Computed values

| Formula | Space group | System | Functional | Remark | Result | experiment |
|---|---|---|---|---|---|---|
| tetragonal SrWO4 | - | ε_[110] = -0.75%, uniaxial | HSE06+BSE | - | ground-state direct-exciton binding energy 1.797 eV; lowest dipole-allowed exciton energy 4.606 eV; refractive index at λ = 589 nm from the Bethe–Salpeter equation 1.949 | unstrained SrWO4 (scheelite, I41/a): refractive index 1.8897 (single crystal, at 632.8 nm, in the basal plane, minimum deviation prism) |
| RhNiIn2 intermetallic | #225 | - | mBEEF | - | formation enthalpy -0.27 eV per atom | - |
| zirconium tantalum nitride (Zr3TaN) | #221 | - | PET-OMAD-S (machine-learned potential) | - | longitudinal sound velocity vl (polycrystalline) 5.110 km s⁻¹; transverse acoustic velocity vT in polycrystalline form 2.650 km s⁻¹; θD from the mean sound velocity 339.5 K | - |
| B7P2As3Sb2 | #160 | - | GAM | - | calculated electronic band gap 0.69 eV | - |
| Sc2MnFeAu8 intermetallic | #139 | - | LDA | doubtful: it includes the strain energy of another functional's geometry | energy relative to the composition-weighted average of ScMnAu4 and ScFeAu4 in their P4/mmm forms 1.959 meV atom⁻¹ | - |
| LuPt intermetallic | #63 | in the unit cell of YPt | PBEsol | - | electrical resistivity at 300 K 16.3 μΩ cm | - |
| TiMoSi4 | C2/m | - | r2SCAN+D3(BJ)-ATM | - | atomic volume 13.5 Å^3/atom | - |
| AgHg2ScSe3S | Cm | - | PET-OMat-S+D3(BJ) (machine-learned potential) | - | min. optical phonon freq. at Γ (imag. as negative) 15.44 cm⁻¹ | - |
| HgZn2SSe2 | Imm2 | - | HSE06 | - | calculated electronic band gap 1.38 eV | - |
| NbV3W2 | P3m1 | - | PBEsol | - | longitudinal sound velocity vl (polycrystalline) 5.121 km s⁻¹; transverse acoustic velocity vT in polycrystalline form 2.170 km s⁻¹; θD from the mean sound velocity 298.7 K | - |
| CuAl2-type FeGe2 | - | - | PET-OMat-S (machine-learned potential) | - | atomic volume 14.6 Å^3/atom | - |
| platinum aluminum gallium germanide (Pt4Al3GaGe4) | #215 | - | r2SCAN+SOC | - | formation enthalpy -0.62 eV per atom | - |
| indium lead chromium fluoride (InPbCrF6) | #143 | - | r2SCAN+rVV10 | without LO-TO splitting | maximum zone-center phonon frequency (no LO-TO splitting) 521 cm⁻¹ | - |
| LaLuCu2O2Se2 | #99 | - | r2SCAN | - | min. optical phonon freq. at Γ (imag. as negative) 47.97 cm⁻¹; average high-frequency dielectric constant 7.304; polarization-averaged long-wavelength refractive index 2.703 | - |
| Ir3Ga2Al intermetallic | #123 | - | HSE06 | without LO-TO splitting | maximum zone-center phonon frequency (no LO-TO splitting) 388 cm⁻¹ | - |
| GeSi7C2 | R3m | -1% biaxial strain in the (0001) plane | PBEsol | - | min. optical phonon freq. at Γ (imag. as negative) 72.77 cm⁻¹ | - |
| francium silver copper telluride (FrAgCu2Te2) | #12 | - | r2SCAN | - | average high-frequency dielectric constant 5.210; polarization-averaged long-wavelength refractive index 2.283 | - |
| RbH2I | #59 | - | HSE06 | - | calculated electronic band gap 5.26 eV | - |
| indium aluminum sulfide (InAlS3) | #161 | - | optB88-vdW | - | calculated electronic band gap 1.49 eV | - |
| Cu2In intermetallic | #15 | (010) in-plane biaxial strain of +1.2% | r2SCAN | - | atomic volume 14.9 Å^3/atom | - |
| WMo2STe3Se2 | #8 | (001) in-plane biaxial strain of +1.5% | HSE06 | - | calculated electronic band gap 1.16 eV | - |
| rubidium cesium calcium hydride (RbCsCaH4) | #107 | - | PBEsol | - | harmonic average of the effective mass of holes over crystal directions 1.042 m0; modulus of rigidity (Hill average) 12.09 GPa; aggregate Young's modulus Y (VRH) 29.58 GPa; elastic stiffness coefficient c11 40.53 GPa; elastic stiffness coefficient c12 8.13 GPa | - |
| Al2SSe2 | #8 | - | TM | - | harmonic average of the effective mass of holes over crystal directions 0.841 m0 | - |
| rhombohedral BaTiO3 | #160 | at a pressure of 4 GPa | PET-OMAD-S (machine-learned potential) | without LO-TO splitting | maximum zone-center phonon frequency (no LO-TO splitting) 500 cm⁻¹ | BaTiO3 (R3m) at ambient pressure: highest zone-centre phonon 522 cm⁻¹ (single crystal, Raman scattering) |